formula & space group & theory & mean atomic volume [Å^3/atom] & measured \\
\hline
yttrium iron oxide YFeO$_{4}$ & #141 & r2SCAN+U & 13.2 & - \\
calcium titanium arsenide CaTiAs$_{2}$ & #160 & DFT-r2SCAN & 21.4 & - \\
YFePd$_{6}$ intermetallic & #123 & DFT-r2SCAN & 15.8 & - \\
Cs2UNp2S6 & C2/m & r2SCAN+rVV10 & 32.4 & - \\
barium strontium gallium silicide BaSr$_{2}$Ga$_{2}$Si$_{2}$ & #71 & DFT-r2SCAN & 28.2 & - \\
rubidium magnesium cadmium antimonide RbMgCd$_{3}$Sb$_{3}$ & #25 & r2SCAN+rVV10 & 30.8 & - \\
lithium protactinium neptunium telluride Li$_{4}$Pa$_{3}$NpTe$_{8}$ & #166 & r2SCAN+rVV10 & 28.8 & - \\
CrLi$_{4}$AsO$_{6}$ & #5 & r2SCAN+U & 8.5 & - \\
Mg$_{3}$RhGa$_{4}$ intermetallic & #12 & DFT-r2SCAN & 18.1 & - \\
zirconium nickel silicide ZrNi$_{3}$Si$_{2}$ & #191 & DFT-r2SCAN & 12.9 & - \\
Zr$_{5}$RuCu$_{4}$ intermetallic & #123 & DFT-r2SCAN & 17.3 & - \\
Sc3O4I & Cmcm & DFT-r2SCAN & 14.7 & - \\
Y$_{2}$ZrPd$_{5}$Al$_{2}$ intermetallic & #127 & DFT-r2SCAN & 18.4 & - \\
YSc$_{4}$Al$_{2}$ intermetallic & #166 & DFT-r2SCAN & 22.8 & - \\
ZnC$_{4}$O$_{4}$·2H$_{2}$O & #15 & DFT-r2SCAN & 10.1 & volume 10.27 Å³/atom (295 K, diffraction) \\
hafnium zirconium titanium silicide HfZr$_{4}$TiSi$_{4}$ & #83 & DFT-r2SCAN & 18.1 & - \\
cesium tungsten fluoride CsWF$_{6}$ & #15 & r2SCAN+U & 18.9 & - \\
ZrNbAs & Pnma & DFT-r2SCAN & 18.3 & - \\
tantalum cobalt boride TaCoB & #59 & DFT-r2SCAN & 10.8 & - \\
C$_{32}$H$_{22}$O$_{2}$ & #2 & r2SCAN+rVV10 & 9.0 & - \\
C$_{4}$H$_{6}$CuO$_{6}$ & #14 & r2SCAN+rVV10 & 8.7 & volume 9.76 Å³/atom (290 K, diffraction) \\
potassium calcium scandium bromide KCaScBr$_{6}$ & #163 & r2SCAN+rVV10 & 33.7 & - \\
LuAsP$_{4}$ & #11 & DFT-r2SCAN & 20.3 & - \\
rubidium yttrium osmium oxide Rb$_{2}$YOsO$_{6}$ & #225 & DFT-r2SCAN & 14.4 & - \\
tantalum germanide Ta$_{5}$Ge$_{3}$ & #140 & DFT-r2SCAN & 16.5 & - \\
La$_{2}$NiGa$_{3}$ intermetallic & #8 & DFT-r2SCAN & 21.4 & - \\
lanthanum tin telluride La$_{10}$Sn$_{3}$Te$_{3}$ & #189 & DFT-r2SCAN & 33.4 & - \\
BaHg intermetallic & #221 & DFT-r2SCAN & 36.1 & - \\
rubidium potassium protactinium chloride Rb$_{2}$KPaCl$_{8}$ & #10 & r2SCAN+rVV10 & 33.9 & - \\
strontium platinum gallium germanide Sr$_{3}$PtGa$_{3}$Ge$_{2}$ & #189 & DFT-r2SCAN & 22.8 & - \\
Au$_{2}$Te$_{3}$Se & #2 & r2SCAN+rVV10 & 25.4 & - \\
F5KSe & Pnma & DFT-r2SCAN & 15.4 & - \\